Crystal  Space group  System  Functional  Volume [Å³/atom]  experiment
Sr$_4$Be$_2$Al$_6$O$_3$(BO$_3$)$_8$  No. 155  -  PBE0  14.1  -
SmMn2O5  Pbam  -  r2SCAN+U  11.3  -
alpha-SnSe  No. 62  -  hybrid DFT (HSE06)  27.4  SnSe (Fm-3m): volume 27.27 Å³/atom (diffraction)
Er5Si3  P63/mcm  -  r2SCAN+rVV10  23.2  -
Cs$_2$HgCd$_2$Te$_3$S  No. 5  spin polarization neglected  DFT (r2SCAN)  37.6  -
Be$_2$VN$_3$  No. 9  -  DFT (r2SCAN)  8.7  -
CsNaGd$_2$S$_4$  No. 166  -  r2SCAN+rVV10  26.0  -
CsBa$_2$NiO$_4$  No. 127  -  r2SCAN+U  19.7  -